Computed values

Formula, Symmetry, Case, expt., Method, Volume [Å³ per atom]
C6N6Se3, "P2_1, monoclinic", at 2 GPa, C6N6Se3 (Pbca) at ambient pressure: volume = 20.38 Å³/atom (diffraction), rVV10, 14
Zn3Fe2Mn, "Cmmm, orthorhombic", -, -, PET-OMat-S (machine-learned potential), 13